{"compound": "LiH", "space_group": "Fm-3m", "method": "PET-OMAD-S (machine-learned potential)", "longitudinal sound velocity vl (polycrystalline) [km/s]": 10.18, "transverse acoustic velocity vT in polycrystalline form [km/s]": 6.668, "θD^el [K]": 1097, "measured": "longitudinal speed of sound = 10.05 km/s (polycrystal, 298 K, 7Li isotope, ultrasound), transverse speed of sound = 6.7 km/s (polycrystal, 298 K, 7Li isotope, shock waves), Debye temperature = 953 K (0 to 300 K, calorimetric, 7LiH, average over temperature range)"}
{"compound": "zincblende cadmium(II) selenide", "method": "PET-OMAD-S (machine-learned potential)", "longitudinal sound velocity vl (polycrystalline) [km/s]": 3.534, "transverse acoustic velocity vT in polycrystalline form [km/s]": 1.605, "θD^el [K]": 177.1, "measured": "CdSe (P63mc): longitudinal speed of sound = 3.86 km/s (300 K), transverse speed of sound = 1.54 km/s (300 K), Debye temperature = 181 K"}
{"compound": "Heusler LuNi2Sn", "method": "PET-OMAD-S (machine-learned potential)", "longitudinal sound velocity vl (polycrystalline) [km/s]": 4.119, "transverse acoustic velocity vT in polycrystalline form [km/s]": 2.000, "θD^el [K]": 266.9}
{"compound": "cubic TaWTiRu", "space_group": "F-43m", "system": "in the TaWMoRu lattice", "method": "MACE-MPA-0 (machine-learned potential)", "longitudinal sound velocity vl (polycrystalline) [km/s]": 5.251, "transverse acoustic velocity vT in polycrystalline form [km/s]": 2.398, "θD^el [K]": 320.0}
{"compound": "B2 LuZn", "space_group": "Pm-3m", "method": "PET-OMAD-S (machine-learned potential)", "longitudinal sound velocity vl (polycrystalline) [km/s]": 3.521, "transverse acoustic velocity vT in polycrystalline form [km/s]": 1.933, "θD^el [K]": 236.0}
{"compound": "fcc copper", "system": "at 4.5 GPa", "method": "PET-OMAD-S (machine-learned potential)", "longitudinal sound velocity vl (polycrystalline) [km/s]": 5.117, "transverse acoustic velocity vT in polycrystalline form [km/s]": 2.456, "θD^el [K]": 369.6, "measured": "Cu (Fm-3m) at ambient pressure: longitudinal speed of sound = 5 km/s (298 K), transverse speed of sound = 2300 m/s (298 K); Cu (fcc, Fm-3m) at ambient pressure: Debye temperature = 315 K"}
{"compound": "B2AsSb", "space_group": "R3m", "system": "+1.5% uniaxial strain along [0001]", "method": "DFT-PBEsol", "longitudinal sound velocity vl (polycrystalline) [km/s]": 6.566, "transverse acoustic velocity vT in polycrystalline form [km/s]": 4.183, "θD^el [K]": 544.5}
{"compound": "cubic lead monosulfide", "space_group": "Fm-3m", "system": "in the PbSe lattice", "method": "DFT-PBE", "longitudinal sound velocity vl (polycrystalline) [km/s]": 3.135, "transverse acoustic velocity vT in polycrystalline form [km/s]": 1.910, "θD^el [K]": 202.3, "measured": "unstrained PbS (Fm-3m): longitudinal speed of sound = 3450 m/s (300 K, ultrasonic pulse-echo), transverse speed of sound = 2.05 km/s (from the shear modulus and density); unstrained PbS (rock salt, Fm-3m): Debye temperature = 229 K (300 K)"}
{"compound": "cubic NiBiSe", "space_group": "P213", "method": "PET-OMAD-S (machine-learned potential)", "longitudinal sound velocity vl (polycrystalline) [km/s]": 3.913, "transverse acoustic velocity vT in polycrystalline form [km/s]": 2.079, "θD^el [K]": 257.6}
{"compound": "Mg2Si", "space_group": "Fm-3m", "method": "DFT-PBEsol", "longitudinal sound velocity vl (polycrystalline) [km/s]": 7.681, "transverse acoustic velocity vT in polycrystalline form [km/s]": 4.819, "θD^el [K]": 572.3, "measured": "Debye temperature = 450 K (300 K)"}
{"compound": "cubic Ni3PtAl4", "space_group": "Im-3m", "method": "DFT-PBEsol", "longitudinal sound velocity vl (polycrystalline) [km/s]": 5.821, "transverse acoustic velocity vT in polycrystalline form [km/s]": 2.922, "θD^el [K]": 420.4}
{"compound": "Ta", "space_group": "Im-3m", "system": "at 16 GPa", "method": "PET-OMAD-S (machine-learned potential)", "longitudinal sound velocity vl (polycrystalline) [km/s]": 3.911, "transverse acoustic velocity vT in polycrystalline form [km/s]": 1.377, "θD^el [K]": 183.6, "measured": "Ta (Im-3m) at ambient pressure: longitudinal speed of sound = 4159 m/s (293 K), transverse speed of sound = 2040 m/s (polycrystal), Debye temperature = 240 K (low-temperature value)"}
{"compound": "rock-salt SnSe", "space_group": "Fm-3m", "method": "DFT-PBEsol", "longitudinal sound velocity vl (polycrystalline) [km/s]": 3.905, "transverse acoustic velocity vT in polycrystalline form [km/s]": 2.178, "θD^el [K]": 242.9, "measured": "SnSe (Pnma): transverse speed of sound = 1250 m/s (ultrasonic pulse echo), Debye temperature = 189 K (polycrystal, calorimetric, T^3 term of the low-temperature heat capacity); SnSe (α, Pnma): longitudinal speed of sound = 2717 m/s"}
{"compound": "zinc-blende GaAs", "space_group": "F-43m", "system": "at 8 GPa", "method": "PET-OMAD-S (machine-learned potential)", "longitudinal sound velocity vl (polycrystalline) [km/s]": 5.129, "transverse acoustic velocity vT in polycrystalline form [km/s]": 2.586, "θD^el [K]": 315.0, "measured": "GaAs (F-43m) at ambient pressure: longitudinal speed of sound = 5.15 km/s (acoustic velocity for backward Brillouin scattering), transverse speed of sound = 3.35 km/s (single crystal, 300 K, piezoelectrically active shear mode); GaAs (cubic, F-43m) at ambient pressure: Debye temperature = 344 K"}
{"compound": "cubic NbZn2", "space_group": "Fd-3m", "method": "PET-MAD-S 1.6 (machine-learned potential)", "longitudinal sound velocity vl (polycrystalline) [km/s]": 5.327, "transverse acoustic velocity vT in polycrystalline form [km/s]": 2.970, "θD^el [K]": 401.0}
{"compound": "rock-salt TiC", "space_group": "Fm-3m", "system": "at 3 GPa", "method": "PET-OMAD-S (machine-learned potential)", "longitudinal sound velocity vl (polycrystalline) [km/s]": 9.921, "transverse acoustic velocity vT in polycrystalline form [km/s]": 5.549, "θD^el [K]": 859.6, "measured": "TiC (Fm-3m) at ambient pressure: longitudinal speed of sound = 10.09 km/s (ceramic, 96% dense, pulse-echo ultrasonic), transverse speed of sound = 6.1 km/s (ceramic, 96% dense, pulse-echo ultrasonic), Debye temperature = 940 K (from elastic constants, per gram-atom of alloy)"}